Calculated properties

CaY₂HfO₆ [R3] | r2SCAN | refractive indices for light polarised (across c): 1.969 | refractive indices for light polarised (along c): 1.916
Ga₂SiSe [I4̄2d] | r2SCAN | refractive indices for light polarised (across c): 3.301 | refractive indices for light polarised (along c): 3.367
3R-MoS₂ [R3m] | r2SCAN | refractive indices for light polarised (across c): 3.850 | refractive indices for light polarised (along c): 2.432; vs experiment: refractive index = 4.6 (3-layer polytype, at 760 nm, in the basal plane, s-SNOM imaging of waveguide modes), refractive index = 4.12 (3-layer polytype, at 1520 nm, in the basal plane, s-SNOM imaging of waveguide modes)
BaAgInF6 [P312] | r2SCAN | refractive indices for light polarised (across c): 1.506 | refractive indices for light polarised (along c): 1.470
AuCN [P6mm] | r2SCAN | refractive indices for light polarised (across c): 2.500 | refractive indices for light polarised (along c): 2.510
Ag₂HgSiTeS₃ [Cm] | r2SCAN | refractive indices for light polarised (at θ = 4° from z and φ = 180° from x): 2.734 | refractive indices for light polarised (along b): 2.737 | refractive indices for light polarised (at θ = 86° from z and φ = 0° from x): 2.918
AgGaSeS [I2₁2₁2₁] | r2SCAN | refractive indices for light polarised (along a): 2.629 | refractive indices for light polarised (along b): 2.662 | refractive indices for light polarised (along c): 2.608
SrS3 [Aea2] | r2SCAN | refractive indices for light polarised (along a): 2.202 | refractive indices for light polarised (along b): 2.281 | refractive indices for light polarised (along c): 2.198
BeS [P6₃mc] | r2SCAN | refractive indices for light polarised (across c): 2.223 | refractive indices for light polarised (along c): 2.227
wurtzite ZnSe [P63mc] | r2SCAN | refractive indices for light polarised (across c): 2.502 | refractive indices for light polarised (along c): 2.525; vs experiment: ZnSe (F-43m): refractive index = 2.4 (at 2500 nm); ZnSe (phase not stated): refractive index = 2.39 (single crystal, at 10600 nm, cubic)
Bi(SeO3)Cl [P212121] | r2SCAN | refractive indices for light polarised (along a): 1.921 | refractive indices for light polarised (along b): 2.110 | refractive indices for light polarised (along c): 2.025
BaMg₂Ga₂N₄ [Cm] | r2SCAN | refractive indices for light polarised (at θ = 2° from z and φ = 180° from x): 2.383 | refractive indices for light polarised (along b): 2.406 | refractive indices for light polarised (at θ = 88° from z and φ = 0° from x): 2.432
MgZnTe₂ [Cm] | r²SCAN and r²SCAN+rVV10 | refractive indices for light polarised (at θ = 10° from z and φ = 180° from x): 2.464 | refractive indices for light polarised (along b): 2.499 | refractive indices for light polarised (at θ = 80° from z and φ = 0° from x): 2.517
trigonal KLiSO₄ | r2SCAN | refractive indices for light polarised (across c): 1.478 | refractive indices for light polarised (along c): 1.480; vs experiment: KLiSO4 (P63): refractive index = 1.469 (powder, at 589 nm, along c, grain immersion in white light); KLiSO4 (P63): refractive index = 1.4723 (at 589 nm, in the basal plane, 298 K)
chalcopyrite AgGaSe₂ | r2SCAN | refractive indices for light polarised (across c): 2.793 | refractive indices for light polarised (along c): 2.763; vs experiment: refractive index = 2.61 (single crystal, at 5300 nm, in the basal plane, 293 K), refractive index = 2.58 (single crystal, along c)
CdZn3Se4 [P-4m2] | r²SCAN and r²SCAN+rVV10 | refractive indices for light polarised (across c): 2.537 | refractive indices for light polarised (along c): 2.547